Computed values

KFe₂BiAs (I4mm) (+2.25% (100) biaxial strain) was studied in MACE-MPA-0 (machine-learned potential), where its volume equals 23 Å³ per atom.

KIn₂CSb (P4mm) was studied in r²SCAN, where its volume equals 28 Å³ per atom.

Within PBEsol, Ta4Nb3C7 (R-3m) (+1.5% biaxial strain in the (0001) plane) is found to have a volume of 11 Å³ per atom.

BiVO₄ (Cmmm) was studied in r²SCAN, where its volume equals 13 Å³ per atom. In the lab, BiVO4 (Pbcn) shows a volume of 13.46 Å³/atom (diffraction).

Within PBE, Ni₂PCl (P4̄m2) (+1% (001) biaxial strain) is found to have a volume of 16 Å³ per atom.

Ca₂PbSnO₆ (P4/mmm) was studied in PBEsol, where its volume equals 14 Å³ per atom.

Within PBE, B1 GeC is found to have a volume of 11 Å³ per atom.

Within PBEsol, In₂GaSb₃ (P3m1) (-2% [0001] uniaxial strain) is found to have a volume of 32 Å³ per atom.

Within rev-vdW-DF2, H₂CoO₂ (P3̄m1) (-1.6% (0001) biaxial strain) is found to have a volume of 8 Å³ per atom.

Within BLYP+D3(BJ), ordered GaSe₀.₇₅S₀.₂₅ (R3m) (+1.6% (0001) biaxial strain) is found to have a volume of 24 Å³ per atom.

Within PBE, cubic perovskite BaTiO₃ (-1.2% (001) biaxial strain) is found to have a volume of 13 Å³ per atom. In experiments on unstrained BaTiO3 (Pm-3m), the volume is 12.89 Å³/atom (diffraction).

TiNb₃Al₂C₂ (P3m1) (+1.2% (0001) biaxial strain) was studied in PBEsol, where its volume equals 14 Å³ per atom.